When Os1 Te4 Tm5 (space group I4/m, #87) is calculated with r²SCAN+rVV10, the volume is 27.8 Å³ per atom.
We ran r²SCAN+rVV10 on MgMnTe2 (space group P3m1) and found that its volume is 31.8 Å³ per atom.
When As1 F3 Mn1 Pt2 (space group Pc, #7) is calculated with r²SCAN+rVV10, the volume is 14.8 Å³ per atom.
We ran r²SCAN+U on La5 Mo2 O12 (space group C2, #5) and found that its volume is 15.5 Å³ per atom.
When In1 N5 Ti3 (space group P1̄, #2) is calculated with r²SCAN, the volume is 11.4 Å³ per atom.
When Na2 O13 W4 (space group P2₁, #4) is calculated with r²SCAN, the volume is 13.6 Å³ per atom.
We ran r²SCAN+rVV10 on K1 S8 Sn4 (space group C2/m, #12) and found that its volume is 24.8 Å³ per atom.
We ran r²SCAN on Fe1 K2 Te2 (space group Ibam, #72) and found that its volume is 35.1 Å³ per atom.
When Ga3 Mn2 (space group P4/mmm, #123) is calculated with r²SCAN, the volume is 15.1 Å³ per atom.
When C4 Mo3 Re2 (space group P6₃/mmc, #194) is calculated with r²SCAN, the volume is 10.7 Å³ per atom.
In the lab, Mn2 Pr1 Si2 (I4/mmm) shows a volume of 17.04 Å³/atom (diffraction). We ran r²SCAN on Mn2 Pr1 Si2 (space group I4/mmm, #139) and found that its volume is 18.1 Å³ per atom.
When Pt1 Se4 Y2 (space group P4₂/mnm, #136) is calculated with r²SCAN+rVV10, the volume is 26.4 Å³ per atom.
In experiments on NaBO2 (R-3c), the volume is 11.08 Å³/atom (diffraction). We ran r²SCAN on NaBO2 (space group I-42d) and found that its volume is 8.4 Å³ per atom.
When SnAs2O5 (space group P2/c) is calculated with r²SCAN+rVV10, the volume is 13.6 Å³ per atom.
We ran r²SCAN on B2 Be1 N2 (space group Pnnm, #58) and found that its volume is 6.3 Å³ per atom.
When SrAg5Bi3 (space group P3) is calculated with r²SCAN, the volume is 25.6 Å³ per atom.
When Al1 Ni4 P1 Se4 (space group P4/n, #85) is calculated with r²SCAN+rVV10, the volume is 18.8 Å³ per atom.
We ran r²SCAN on Mo1 P2 Tc1 (space group P6̄m2, #187) and found that its volume is 14.2 Å³ per atom.
We ran r²SCAN+rVV10 on Bi1 Ga2 O5 (space group Pmc2₁, #26) and found that its volume is 11.5 Å³ per atom.
When Cr1 N5 P2 (space group C2/c, #15) is calculated with r²SCAN+rVV10, the volume is 13.4 Å³ per atom.
When C4 Co4 Cu1 (space group P3̄m1, #164) is calculated with r²SCAN, the volume is 11.0 Å³ per atom.
When Ba2MgMoO6 (space group Fm-3m) is calculated with r²SCAN, the volume is 13.3 Å³ per atom.
We ran r²SCAN on Au1 F6 Li2 (space group P4₂/mnm, #136) and found that its volume is 11.5 Å³ per atom.
We ran r²SCAN+rVV10 on VNi3P3 (space group P21/m) and found that its volume is 11.5 Å³ per atom.